Ca6Se3O2 (space group C2/m, monoclinic)
functional: vdW-DF2
theoretical electronic band gap: 0.28 eV

molybdenum(III) bromide (MoBr3) (space group C2/m, monoclinic), on the lattice of MoCl3
functional: rVV10
max. Γ phonon freq. (computed cell): 318.3 cm⁻¹
max. atomic spin moment m_s: 1.281 μB

Mg2LaHgP3 (space group P6_3/mmc, hexagonal)
functional: BEEF-vdW
mean atomic volume: 24.5 Å³ per atom

Sn2Te (space group P6_3/mmc, hexagonal)
functional: optB86b-vdW
density of states within about 0.2 eV of the Fermi energy: 0.465 states/eV per atom

YRhNi (space group Imma, orthorhombic)
functional: MS0
density of states within about 0.2 eV of the Fermi energy: 0.872 states/eV per atom

ThTeF2 (space group Pmmn), -2.4% uniaxial strain along [001], other dimensions held
functional: DFT (PBEsol)
wavenumber of the lowest-lying optical phonon at the Brillouin zone centre (negative if imaginary): 67.66 cm⁻¹

MoRh3Al2 (space group P4/mmm, tetragonal)
functional: DFT (PBEsol)
elastic stiffness coefficient c33: 354.5 GPa
elastic stiffness coefficient c44: 159.6 GPa
Poisson's ratio from the Hill-averaged bulk and shear moduli: 0.263
longitudinal acoustic velocity (polycrystalline average): 6.681 km/s
transverse sound velocity v_t of the polycrystalline aggregate: 3.788 km/s
Debye temperature from elastic wave velocities: 526.8 K

MgY3S (space group Pm-3m, cubic)
functional: r2SCAN meta-GGA
wavenumber of the lowest-lying optical phonon at the Brillouin zone centre (negative if imaginary): 99.61 cm⁻¹

PbCd4Se5 (space group Imm2, orthorhombic)
functional: PET-OMat-S+D3(BJ) (machine-learned potential)
ΔE_f: -0.49 eV atom⁻¹

Ni2Al3In (space group Pn-3m, cubic)
functional: MACE-MPA-0 (machine-learned potential)
bulk modulus B: 93 GPa

PtCoSi (space group F-43m), on the lattice of PtPdSi
functional: SCAN
density of states within about 0.2 eV of the Fermi energy: 0.655 states/eV per atom
mean magnitude of the group velocity on the Fermi surface: 5.263 10⁵ m/s
spin polarisation in the vicinity of the Fermi level: -32.18 %
max. atomic spin moment m_s: 1.228 μB

Sc4HfCu (space group P4/mmm, tetragonal), on the lattice of Sc4HfAg
functional: HISS
density of states within about 0.2 eV of the Fermi energy: 0.636 states/eV per atom

CrB-type scandium monosilicide
functional: OFR2
density of states within about 0.2 eV of the Fermi energy: 0.504 states/eV per atom
mean magnitude of the group velocity on the Fermi surface: 4.308 10⁵ m/s

RbCrF6 (space group R-3, rhombohedral), -2.4% biaxial strain in the (0001) plane
functional: PBEsol+DMFT
maximum long-time d-shell magnetic moment in the paramagnetic phase: 0.993 μB
instantaneous d-shell moment (maximum over sites): 1.660 μB

Al4P2AsSb (space group R3m, rhombohedral), at 4 GPa
functional: r2SCAN meta-GGA
theoretical electronic band gap: 0.31 eV

Ca2TeO (space group P4/mmm, tetragonal)
functional: PET-MAD-S 1.6 (machine-learned potential)
mean atomic volume: 24.5 Å³ per atom

Na2LiO3 (space group Cm)
functional: GW (G₀W₀@HSE06)
theoretical lowest direct band-gap energy E_dir: 5.444 eV

Au3Pd (space group P6_3/mmc, hexagonal)
functional: DFT (PBEsol)
ΔE_f: -0.07 eV atom⁻¹
experimental value: Au3Pd (alloy, Fm-3m): formation enthalpy = -32 kJ/mol (298 K, direct reaction calorimetry)

zinc tungsten oxide (ZnWO4) (space group I4_1/a, tetragonal)
functional: DFT (PBEsol)
⟨ε_∞⟩: 5.359
directionally averaged long-wavelength refractive index: 2.315
Δn (n_e − n_o): -0.145
experimental value: ZnWO4 (P2/c): refractive index = 2.2

LaPdSi (space group P-6m2, hexagonal)
functional: LAK
ΔE_f: -0.89 eV atom⁻¹

HfS2 (space group C2/m)
functional: evGW0@PBEsol
theoretical electronic band gap: 2.01 eV
experimental value: HfS2 (P-3m1): band gap = 1.96 eV (indirect)

InGa2Al2P5 (space group Imm2, orthorhombic)
functional: GFN1-xTB (tight binding)
remark: without LO-TO splitting
highest Γ-point phonon frequency: 399 cm⁻¹

HfZrRuN3 (space group P3m1, trigonal)
functional: SCAN
remark: doubtful: it includes the strain energy of another functional's geometry
ΔE_f: -1.24 eV atom⁻¹

Ca2ScN3 (space group Immm, orthorhombic)
functional: DFT (PBEsol)
remark: doubtful: a missing or small moment may come from starting with too little spin, or none
electron-phonon coupling constant λ: 0.435
electron mean free path λ (300 K): 4.337 nm